First-principles data

According to PBE, Zr2TiHfS8 (C222, No. 21) has a density of 3.944 g cm⁻³, a nearest-neighbor distance averaged over all atoms of 2.477 Å, an a of 7.091 Å, a cell length b of 11.14 Å, a cell parameter along the c axis of 7.093 Å and a mean bond length between the S site and its 3 nearest neighbours of 2.518 Å.
At the PBE level, a nanosheet of GaInSSe (+4.8% in-plane uniaxial strain perpendicular to the shortest lattice vector, other dimensions fixed) shows a nearest-neighbor distance averaged over all atoms of 2.542 Å, a distance between the outermost atomic planes of 4.956 Å, a d_min(S–first shell) of 2.445 Å and a longest S–X distance (X = first-shell neighbor) of 2.509 Å.
According to PET-OMAD-S (machine-learned potential), CSi3 (P3m1, No. 156) (under uniaxial strain of -0.5% in the [0001] direction) has a lowest zone-centre optic mode frequency (negative when imaginary) of 158.3 cm^-1.
At the LDA level, Al2CuRu (Cmmm, No. 65) shows a density of 5.924 g cm⁻³, a nearest-neighbor distance averaged over all atoms of 2.498 Å, an a of 5.027 Å, a cell length b of 8.950 Å, a cell parameter along the c axis of 8.171 Å and a mean bond length between the Ru site and its 10 nearest neighbours of 2.538 Å.
According to PBE, GaBaCuF6 (P312, No. 149) has a V/N of 16.6 Å³/atom.
According to HSE06@PBE, ZnHg2MgSe4 (Pmm2, No. 25) (same cell size and shape as MgHg2ZnS4) has a calculated VBM–CBM gap of 1.33 eV.
According to PBE, a nanosheet of PtSTe (remark: doubtful) has a VBM depth below vacuum of 3.48 eV.
According to PBEsol, MgCd2ZnTe4 (Pm) (at 6 GPa) has a hole eff. mass (directional harmonic avg.) of 0.236 m_0.
At the PBEsol level, In2BSbAs2 (Imm2) (-1.5% biaxial strain in the (001) plane) shows an E_strained − E_unstrained of 3.748 meV per atom and a direction-averaged in-plane stress σip (positive for tension) of -1.641 GPa.
According to PBE, InBi (indium monobismuthide) (P4/nmm, No. 129) (biaxially strained by +1% in the (001) plane) has a V/N of 31.2 Å³/atom. In the lab, unstrained InBi (P4/nmm) shows a volume of 29.88 Å³/atom (diffraction).
According to PBE, ZnMgSe2 (P3m1, No. 156) has a formation enthalpy of -0.97 eV/atom.
At the RPBE level, antifluorite dilithium telluride (Fm-3m, No. 225) (under 2 GPa) shows a CBM effective mass of 0.36 m_0.
At the LDA level, AlCdZr4C2 (P-6m2, No. 187) (biaxially strained by -0.75% in the (0001) plane) shows a DOS within ~0.2 eV of EF of 0.595 states/eV per atom.
According to r²SCAN, Pd (palladium) (Fm-3m, No. 225) has a bulk modulus of 186 GPa. Experiment gives Pd (Fm-3m) a bulk modulus of 189 GPa (fcc, 293 K, adiabatic).
According to EAM (force field), NiAl (nickel monoaluminide) (P4/mmm, No. 123) (same cell size and shape as TiAl) has an elastic constant C44 of 5.97 GPa, a VRH Poisson's ratio of 0.410, a longitudinal sound velocity vl (polycrystalline) of 3.707 km s⁻¹, a vt (polycrystal) of 1.451 km s⁻¹ and an elastic-constant Debye temperature TD of 188.9 K. When unstrained NiAl (CsCl type (B2), Pm-3m) is measured, the Poisson's ratio is 0.31.
According to PET-MAD-S 1.6 (machine-learned potential), Si (elemental silicon) (Ia-3, No. 206) (biaxially strained by +3% in the (001) plane) (remark: without LO-TO splitting) has a highest optical phonon frequency at Γ of 428 cm^-1. As measured, unstrained Si (diamond, Fd-3m) has a highest zone-centre phonon of 520.2 cm⁻¹ (single crystal, 298 K, Raman scattering).
According to PBE+U, MnWO4 (P2/c) (no spin) (remark: doubtful: the cell isn't fully relaxed) has a V/N of 10.8 Å³/atom. Measurements on MnWO4 (P2/c) find a volume of 11.50 Å³/atom (diffraction).
According to r²SCAN, SnSi4C5 (Cm, No. 8) (under uniaxial strain of +1% in the [010] direction) has an E_strained − E_unstrained of 1.590 meV per atom and a stress along the uniaxial loading direction (positive for tension) of 4.271 GPa.
According to PBE, Ga2YBN4 (Pm, No. 6) (same cell size and shape as ScGa2BN4) has a calculated minimum direct band gap of 2.028 eV.
According to PBE, CoFe5 (P-3m1, No. 164) (biaxially strained by -0.8% in the (0001) plane) has an a of 2.466 Å, a cell parameter along the c axis of 12.30 Å, a density of 8.670 g cm⁻³, a nearest-neighbor distance averaged over all atoms of 2.455 Å, a d_min(Fe–first shell) of 2.444 Å and a longest Fe–X distance (X = first-shell neighbor) of 2.543 Å.
According to PBE, AlGaBAs3 (P3m1, No. 156) (biaxially strained by -0.8% in the (0001) plane) has a calculated VBM–CBM gap of 0.20 eV.
At the PBEsol level, BaCd2P2 (P-3m1) (-0.8% biaxial strain in the (0001) plane) shows a CBM effective mass of 0.07 m_0.
At the PBEsol level, Ga2La (Imma, No. 74) shows a calculated VBM–CBM gap of 0.00 eV. Experiment gives Ga2La (P6/mmm) a band gap of 0 eV (a metal, no gap).
At the PBEsol level, double perovskite barium ferromolybdate (Fm-3m, No. 225) shows a DOS within ~0.2 eV of EF of 0.206 states/eV per atom, a spin polarization near the Fermi level of -100 % and a largest atomic spin magnetic moment of 3.663 μB. Measurements on it find an ordered moment of 4.1 μB (for Fe, give or take 0.1, at 10 K, by neutron diffraction, on a powder).
At the SevenNet-l3i5 (machine-learned potential) level, IrCu (P4/mmm, No. 123) shows an elastic constant C44 of 77.50 GPa, a VRH Poisson's ratio of 0.433, a longitudinal sound velocity vl (polycrystalline) of 4.063 km s⁻¹, a vt (polycrystal) of 1.398 km s⁻¹ and an elastic-constant Debye temperature TD of 198.3 K.
At the r²SCAN level, Hf2MoN3 (P-3m1) shows an a of 3.198 Å, a cell parameter along the c axis of 7.507 Å, a density of 12.36 g cm⁻³, a nearest-neighbor distance averaged over all atoms of 2.205 Å, a d_min(N–first shell) of 2.178 Å and a longest N–X distance (X = first-shell neighbor) of 2.283 Å.
At the PBE level, TaN (tantalum mononitride) (P6_3/mmc, No. 194) shows a formation enthalpy of -0.94 eV/atom. As measured, TaN (phase not stated) has a formation enthalpy of -59 kcal/mol (298 K).
At the SevenNet-0 (machine-learned potential) level, Ca2PbF6 (P-3m1) (+0.5% biaxial strain in the (11-20) plane) shows an E_strained − E_unstrained of 0.242 meV per atom and a direction-averaged in-plane stress σip (positive for tension) of 0.506 GPa.
According to PBEsol, Pt3PdGe2Si2 (Pm) (+3% biaxial strain in the (001) plane) has a calculated VBM–CBM gap of 0.00 eV.
According to LDA, TaNbCN (P-6m2) (+2% biaxial strain in the (0001) plane) has a DOS within ~0.2 eV of EF of 0.513 states/eV per atom.
According to LDA, CrBr2 (chromium dibromide) (P-1, No. 2) (biaxially strained by +1% in the (001) plane) has a largest atomic spin magnetic moment of 4.020 μB.
At the GW (G₀W₀@PBE) level, Ga2Al2P3As (Pm, No. 6) (under 0.5 GPa) shows a calculated VBM–CBM gap of 1.91 eV.